HSE06@PBE run on ordered Cs₀.₅Rb₀.₅Cl₄ (Pc), +0.75% biaxial strain in the (100) plane finished: theoretical band gap = 3.9 eV
DFT (PBEsol) run on Ni₅AuZn₆ (Pmmm), +1% biaxial strain in the (100) plane finished: theoretical band gap = 0.0 eV
r2SCAN+rVV10 run on Rb₂BiPb₃ (R3̄m), on the lattice of K2BiPb3 finished: theoretical band gap = 0.0 eV
PBE+D3(BJ) run on HfSSe (Pm), -0.5% biaxial strain in the (001) plane finished: theoretical band gap = 0.2 eV
DFT-LDA run on hcp Hf (P63/mmc), -1.5% biaxial strain in the (10-10) plane finished: theoretical band gap = 0.0 eV [lab value: unstrained Hf (hcp, P63/mmc): band gap = 0 eV (a metal, no gap)]
BLYP run on MnCoS (P4₂/mmc) finished: theoretical band gap = 0.0 eV
hybrid DFT (HSE06) run on GaN finished: theoretical band gap = 3.0 eV [lab value: band gap = 3.39 eV (wurtzite, 298 K)]
vdW-DF-C09 run on BaPtP (P2₁3), +3% uniaxial strain along [111] finished: theoretical band gap = 0.0 eV [lab value: unstrained BaPtP (P213): band gap = 0 eV (a metal, no gap)]
DFT (PBEsol) run on Sc2O3 (R3m), -1.2% uniaxial strain along [11-20] finished: theoretical band gap = 2.9 eV [lab value: unstrained Sc2O3 (Ia-3): band gap = 6.0 eV (approximate)]
RPBE run on RbYOTe (Pmm2), -2.25% biaxial strain in the (001) plane finished: theoretical band gap = 0.3 eV
SCAN run on ordered W₀.₇₅Mo₀.₂₅Ge₀.₇₅Si₁.₂₅ (Cm) finished: theoretical band gap = 0.0 eV
DFT-LDA run on Co2TiAl4 (Cm), -2.25% uniaxial strain along [001], other dimensions held finished: theoretical band gap = 0.0 eV
HSEsol run on Pb₂SnTiO₆ (P4/mmm) finished: theoretical band gap = 3.0 eV
hybrid DFT (HSE06) run on LiAlBr4, sheet finished: theoretical band gap = 4.4 eV
DFT-LDA run on AlBNP (P3m1), +2% biaxial strain in the (0001) plane finished: theoretical band gap = 1.2 eV
PBE0@PBE run on tetragonal K2SnBr6 (P4/mnc), -2.4% biaxial strain in the (001) plane finished: theoretical band gap = 3.4 eV
SCAN run on ordered PbS₀.₂₅Se₀.₇₅ (P6̄m2) finished: theoretical band gap = 1.3 eV
AM05 run on Fe₂Pt₂Ni₃ (I4/mmm) finished: theoretical band gap = 0.0 eV
DFT (PBEsol) run on ordered W₀.₅Mo₀.₅Se₁.₅Te₀.₅, isolated sheet finished: theoretical band gap = 1.3 eV
PBEsol+D3 run on ordered GaP₀.₂₅As₀.₇₅ (Pm), at 1 GPa finished: theoretical band gap = 0.8 eV [lab value: GaP0.25As0.75 (alloy, F-43m): band gap = 1.72 eV (film, photoluminescence)]
DFT (PBEsol) run on AuCu₂Bi₃ (P3̄m1), on the lattice of AuCu2Sn3 finished: theoretical band gap = 0.0 eV
DFT (PBE) run on InGaSe2, sheet, -0.8% uniaxial strain in its plane, at right angles to a shortest lattice vector finished: theoretical band gap = 1.5 eV
DFT (PBE) run on ordered Zr₀.₅Ti₀.₅C (P4/mmm) finished: theoretical band gap = 0.0 eV
DFT-LDA run on Mn₃O₄ (I4₁/amd) (remark: not the ground state; doubtful: it relaxed to a cell whose proportions differ from the given one's by over 8%) finished: theoretical band gap = 0.0 eV
PBE0@PBE run on InS, isolated sheet finished: theoretical band gap = 3.1 eV
DFT (PBE) run on YScAlN₃ (Imm2) finished: theoretical band gap = 0.6 eV
revPBE run on RuCu2Al (F-43m) finished: theoretical band gap = 0.0 eV
DFT (PBEsol) run on α-LiAlO₂, +1% biaxial strain in the (11-20) plane, other dimensions held finished: theoretical band gap = 6.0 eV
GLLB-SC run on cubic Sr₂ZnMoO₆ finished: theoretical band gap = 3.8 eV [lab value: Sr2ZnMoO6 (I4/m): band gap = 2.7 eV (powder, diffuse reflectance)]
HSEsol run on Ta₂Nb₄AsP₅ (Cm), +2% uniaxial strain along [010] finished: theoretical band gap = 0.0 eV
DFT (PBEsol) run on CeNi₄Cd (F4̄3m), +0.75% uniaxial strain along [001] finished: theoretical band gap = 0.0 eV
GW (G0W0@PBE) run on ordered Cs₀.₅K₀.₅I (R3̄m), at 2 GPa finished: theoretical band gap = 6.3 eV